BaAlSiH (P3m1): theory against experiment

Lattice constant a: calculated: PBEsol 4.3 Å; PBE 4.329 Å; rVV10 4.333 Å; HSE06 4.306 Å | expt.: 4.309 Å (powder)